DFT results

According to DFT-PBEsol, V3Nb3Ge2Si (space group P-62m) (AFM, alternating (0001) planes) has a mean density of states in a window of roughly ±0.4 eV centred on E_F of 1.006 states/eV per atom, a largest single-site spin moment (m_max) of 0.000 Bohr magnetons and a ΔE with respect to the FM-initialized state of 13.33 meV per V atom.

According to HSE03, Sc4Ag2ZnAl (space group R-3m) has a bulk elastic modulus of 81 GPa.

According to r²SCAN+D3(BJ), C18H10Cl2O2S2 (space group P-1) has an average volume per atom of 11.0 Å³/atom. Experimentally, it has a volume of 11.20 Å³/atom (130 K, diffraction).

According to PBEsol+U, Li14Mn2O9 (space group P-3) (+1% biaxial strain in the (0001) plane) has a net magnetic moment μ of 0.40 μB/atom.